formula, space group, case, measured, method, remark, result
zinc-blende InP, -, -1.2% biaxial strain in the (001) plane, "unstrained InP (zincblende, F-43m): highest zone-centre phonon = 308.2 cm⁻¹ (4.2 K, quoted from earlier work)", SevenNet-l3i5+D3(BJ) (machine-learned potential), without LO-TO splitting, ω_max(Γ) 340 cm^-1
trigonal Ta₂WMo₂C₅, "P3m1, trigonal", -, -, PET-OMAD-S (machine-learned potential), -, lowest optical phonon frequency at Γ (imaginary shown as negative) 80.64 cm^-1
rhombohedral ZrMoC₂, "R3̄m, rhombohedral", -, -, RPBE, -, electronic density of states near the Fermi level (within about 0.2 eV) 0.331 states/eV per atom; mean magnitude of the group velocity on the Fermi surface 4.828 10⁵ m/s
rhombohedral Cs₄TiSnI₁₂, "R3̄m, rhombohedral", -, -, MACE-MPA-0 (machine-learned potential), -, elastic modulus C44 2.80 GPa
monoclinic Rb₂SrPbBr₆, "P2₁/c, monoclinic", -, -, PW91, -, calculated direct band gap 2.638 eV
tetragonal AuAg, "P4/mmm, tetragonal", -, -, CHGNet 0.3.0 (machine-learned potential), -, Voigt–Reuss–Hill shear modulus 16.22 GPa; Young's modulus E in the Hill approximation 46.12 GPa; VRH Poisson's ratio 0.422; polycrystalline P-wave velocity 2.925 km/s; isotropic aggregate VS 1.075 km/s; Debye temperature from elastic constants 138.6 K
hexagonal Cu₂Cd, "P6₃/mmc, hexagonal", +2% uniaxial strain along [11-20], "unstrained Cu2Cd (MgNi2 type (C36), P63/mmc): a = 5.011, c = 16.21 Å", PBEsol, -, unit cell dimension a 4.961 angstrom; c-axis lattice parameter 15.79 angstrom; crystal density 9.319 g cm⁻³; average nearest-neighbor distance 2.574 angstrom; shortest Cu–neighbor distance in the first coordination shell 2.445 angstrom; maximum distance from Cu to its first-shell neighbors 2.940 angstrom
CoNi4Si10, I4/mmm, +0.5% biaxial strain in the (001) plane, -, PBE, -, mean atomic volume 13.3 Å3/atom
rhombohedral GaAlO₃, "R32, rhombohedral", -, -, r2SCAN, -, mean atomic volume 9.1 Å3/atom
monoclinic Li₂MnFeO₄, "P2, monoclinic", -1% biaxial strain in the (001) plane, -, PBE, -, magnetic moment 0.00 μB per atom
Al5PAs4, R3m, -, -, HSE06, -, calculated E_gap 2.07 eV
orthorhombic ordered Sn₀.₅Si₀.₅O₂, "Cmmm, orthorhombic", +1.5% biaxial strain in the (001) plane, -, PBE, -, maximum distance from Sn to its first-shell neighbors 2.145 angstrom; strain along the (001) plane normal -0.931 %
B4 MgO, -, "-2.4% uniaxial strain along [1-100], other dimensions held", "unstrained MgO (rocksalt, Fm-3m): highest zone-centre phonon = 396.5 cm⁻¹ (single crystal, 295 K, infrared reflectance)", rigid-ion Morse (force field), without LO-TO splitting, ω_max(Γ) 630 cm^-1
orthorhombic LiC, "Immm, orthorhombic", -1.5% biaxial strain in the (100) plane, -, PBEsol, -, electron effective mass 0.56 m_0
orthorhombic ordered Ta₀.₅Nb₀.₅C, "Ama2, orthorhombic", -, -, PBEsol, -, mean atomic volume 11.3 Å3/atom
delta′-NbN, P63/mmc, +2% uniaxial strain along [0001], -, PBE, -, lowest optical phonon frequency at Γ (imaginary shown as negative) 165.9 cm^-1